Calculated properties

HfZrTiTe5S in P1 / rVV10 / density of states within about 0.4 eV of the Fermi level: 0.456 states/eV per atom / highest zone-centre vibration of the computed cell: 272.7 cm⁻¹ / energy of mixing from HfZrTiS6 and HfZrTiTe6 in the P312 structure: 10.35 meV/atom
Hf3Cu2 in I4/mmm, at 4 GPa / SOGGA11 / volume: 18 Å³/atom
MoNi2Al in P4/mmm / SCAN / density of states within about 0.2 eV of the Fermi level: 0.765 states/eV per atom / mean Fermi velocity: 3.705 10⁵ m/s
calcite-type gallium borate, +1.6% uniaxial strain along [0001] / PBEsol / lattice constant a: 4.577 Å / lattice constant c: 14.40 Å / density: 4.903 g/cm³ / mean distance to the nearest neighbour: 1.506 Å / shortest distance from O to its first shell of neighbours: 1.383 Å / longest distance from O to its first shell of neighbours: 1.383 Å [expt.: unstrained GaBO3 (R-3c): a = 4.566, c = 14.176 Å (single crystal, 100 K, single-crystal X-ray diffraction)]
bcc sodium, -1.5% biaxial strain in the (111) plane / MACE-MPA-0 (machine-learned potential) / energy relative to the unstrained cell: 0.885 meV/atom / mean in-plane stress, positive in tension: -0.261 GPa
monoclinic Ga3Mg6Si2Ge in #5, -0.8% biaxial strain in the (001) plane / BEEF-vdW / volume: 20 Å³/atom
In3AlS6 in Cm / PBEsol+D3(BJ) / calculated smallest direct gap: 0.930 eV
monoclinic BiSc3SbTe in #15 / r2SCAN / density of states within about 0.4 eV of the Fermi level: 0.465 states/eV per atom / highest zone-centre vibration of the computed cell: 218.6 cm⁻¹ / energy of mixing from Sc3Sb2Te and Sc3Bi2Te in the Immm structure: 0.089 meV/atom
Mg2PtRhCu4 in I4/mmm / PBEsol / bulk modulus: 147 GPa
trigonal Mg3HgS2Te2 in #156 / r2SCAN / volume: 28 Å³/atom
rhombohedral InBi3S6 in #160 / HSE06+D3(BJ) (remark: without LO-TO splitting) / highest zone-center phonon: 291 cm-1
trigonal silver aluminium sulfide in #156 / HSE06 / volume: 18 Å³/atom [expt.: volume = 18.14 Å³/atom (diffraction)]
ZnIn4P4S in R3m / HSE12s / calculated band gap: 1.4 eV
Ca3AuN in Pm-3m, +2.4% uniaxial strain along [001] / optB88-vdW / density of states within about 0.2 eV of the Fermi level: 0.520 states/eV per atom / energy relative to the unstrained cell: 4.030 meV/atom / uniaxial stress, positive in tension: 2.362 GPa
monoclinic Bi2Ni in #12, at 0.5 GPa / PET-OMAD-S (machine-learned potential) / lowest optical phonon at the zone centre (negative if imaginary): 55.00 cm⁻¹
ZrRh2 in P63/mmc / HSE06 / density of states within about 0.2 eV of the Fermi level: 0.408 states/eV per atom
AlNO4 in P21 / HISS+SOC / calculated band gap: 9.1 eV
tetragonal AlGa2InP4 in #115, +1% biaxial strain in the (001) plane / HSE06 / calculated band gap: 2.1 eV
rhombohedral WY6O12 in #148, -1.2% uniaxial strain along [0001] / HSE06 / mean transverse strain: 0.328 %
Zn4TaPN6 in Cm / MACE-MPA-0 (machine-learned potential) / formation energy: -0.5 eV/atom
La2Zn2I in P-6m2 / PBEsol / formation energy: -0.8 eV/atom
monoclinic SnCaI4 in #12 / r2SCAN+rVV10 / calculated band gap: 2.4 eV
In4PAsSb2 in R3m, at 1.5 GPa / PBEsol / volume: 30 Å³/atom
1T-TiSe2 in P-3m1, +1.2% uniaxial strain along [1-100] / r2SCAN / density of states within about 0.2 eV of the Fermi level: 0.227 states/eV per atom / mean Fermi velocity: 3.106 10⁵ m/s
cubic Ti8CO in #225 / WC / formation energy: -0.8 eV/atom
wolframite-type indium vanadate / DD-PBE0 / calculated smallest direct gap: 3.007 eV
orthorhombic W2TaHfSi2 in #42 / r2SCAN / density of states within about 0.2 eV of the Fermi level: 0.673 states/eV per atom / Drude plasma energy (mean over directions): 4.193 eV / resistivity times mean free path, ρλ (mean over directions): 11.93 10⁻¹⁶ Ω m²
YPdAl5 in P4/mmm / PBEsol / volume: 18 Å³/atom
monoclinic bismuth sulfoiodide in #11, on the lattice of BiSBr / DD-RSH-CAM / calculated band gap: 2.1 eV [expt.: unstrained BiSI (Pnma): band gap = 1.59 eV]
tetragonal Al2CaTe4 in #125, +1% biaxial strain in the (001) plane / r2SCAN / volume: 33 Å³/atom
tetragonal AgPt2V in #123 / LDA / calculated band gap: 0.0 eV
triclinic GaHgBr4 in #2 / HSE06+D3(BJ) / calculated smallest direct gap: 3.598 eV